Calculated properties

Formula & Space group & System & Method & Remark & Result & measured \\
\hline
PbBiO2Cl & Cmcm & -3% biaxial strain in the (100) plane & PBEsol & - & static dielectric constant 23.2 & - \\
copper zinc indium antimonide (CuZnInSb$_2$) & Pmmm & under 6 GPa pressure & r2SCAN & - & volume 21.1 Å³ per atom & - \\
NaCl-type BAs & - & - & WC & - & formation energy 0.84 eV per atom & - \\
titanium nitride (TiN) & - & -0.8% uniaxial deformation along [111] & PET-OMAD-S (machine-learned potential) & - & energy relative to the unstrained cell 0.625 meV/atom; uniaxial stress, positive in tension -2.693 GPa & - \\
MoSSe & P$\bar{6}$m2 & - & PBE+D3(BJ) & - & lowest optical phonon at the zone centre (negative if imaginary) 33.40 cm⁻¹ & - \\
SiC3 & P-6m2 & - & GFN1-xTB (tight binding) & - & volume 12.2 Å³ per atom & - \\
yttrium scandium oxide (YScO$_3$) & Pm$\bar{3}$m & - & r2SCAN & - & volume 12.7 Å³ per atom & - \\
Sr$_2$NCl & R$\bar{3}$m & - & r2SCAN & - & calculated band gap 2.15 eV & - \\
ordered Ta$_{0.5}$Nb$_{0.5}$N & Pmm2 & - & PBEsol & - & density 11.77 g/cm³; mean distance to the nearest neighbour 2.209 Å & - \\
beta-Si3N4 & P63/m & +1% uniaxial strain along [0001] & CHGNet 0.3.0+D3(BJ) (machine-learned potential) & - & energy relative to the unstrained cell 1.153 meV/atom; uniaxial stress, positive in tension 3.544 GPa & - \\
Sn & Pm$\bar{3}$m & - & PBEsol+D3(BJ) & - & volume 26.6 Å³ per atom & Sn (I41/amd): volume = 27.05 Å³/atom (diffraction) \\
ordered ZnS$_{0.5}$Se$_{0.5}$ & R3m & +1.5% uniaxial deformation along [1$\bar{1}$00] & Stillinger-Weber (force field) & - & volume 21.5 Å³ per atom & - \\
PtSnS$_2$Se$_2$ & P3m1 & - & PBE+D3(BJ) & - & bulk modulus 42 GPa & - \\
tantalum niobium oxide (TaNbO$_5$) & Pmm2 & -1% uniaxial deformation along [001] & PET-OMAD-S (machine-learned potential) & - & energy relative to the unstrained cell 1.301 meV/atom; uniaxial stress, positive in tension -3.167 GPa & - \\
wurtzite GaP & P63mc & -1.5% biaxial strain in the (0001) plane & PBEsol & - & static dielectric constant 12.1 & unstrained GaP (zincblende, F-43m): static permittivity = 11.1 (300 K) \\
BAl2As3 & P3m1 & - & PET-MAD-S 1.6 (machine-learned potential) & - & elastic constant C44 48.24 GPa & - \\
iron zinc telluride (FeZnTe$_2$) & R3m & - & LDA & not the ground state & formation energy 0.07 eV per atom & - \\
ZrSiC$_2$ & P3m1 & - & PBE & - & formation energy -0.07 eV per atom & - \\
hafnium tin sulfide (HfSn$_3$S$_8$) & R$\bar{3}$m & - & PBE & - & mean electron effective mass 0.45 electron masses & - \\
lead tin phosphide (PbSnP$_2$) & R3m & (0001) in-plane biaxial strain of +4.5%, no out-of-plane cell relaxation & LDA & - & energy relative to the unstrained cell 34.05 meV/atom; mean in-plane stress, positive in tension 3.697 GPa & - \\
tantalum titanium silicide (TaTi$_3$Si$_4$) & Pmmm & -3% uniaxial deformation along [100] & PBEsol & - & density of states within about 0.2 eV of the Fermi level 0.568 states/eV per atom; energy relative to the unstrained cell 6.660 meV/atom; uniaxial stress, positive in tension -5.078 GPa & - \\
EuCu$_4$Cd$_2$In$_2$ intermetallic & P6$_3$/mmc & - & PBE+U & - & lattice constant a 4.575 Å; lattice constant c 20.75 Å & - \\
ordered Ga$_{0.25}$Al$_{0.75}$N & Pm & under uniaxial strain of -3% in the [100] direction, other dimensions fixed & PBE+D3(BJ) & - & hole mass (harmonic mean over directions) 0.650 m_e & - \\
HfNb3N4 & P-6m2 & - & MACE-MPA-0 (machine-learned potential) & - & bulk modulus 339 GPa & - \\